Calculated properties

Formula	Symmetry	Method	V/N [Å³ per atom]	expt.
chalcopyrite AISe	-	TM	28	volume 27.00 Å³/atom (diffraction)
Ga4InP2Sb3	#44	PET-MAD-S 1.6 (machine-learned potential)	26	-
Cu4KAs3	#123	PET-OMat-S (machine-learned potential)	19	-
wurtzite-stannite copper zinc tin selenide	-	r2SCAN	23	Cu2ZnSnSe4 (I-42m): volume 22.93 Å³/atom (diffraction)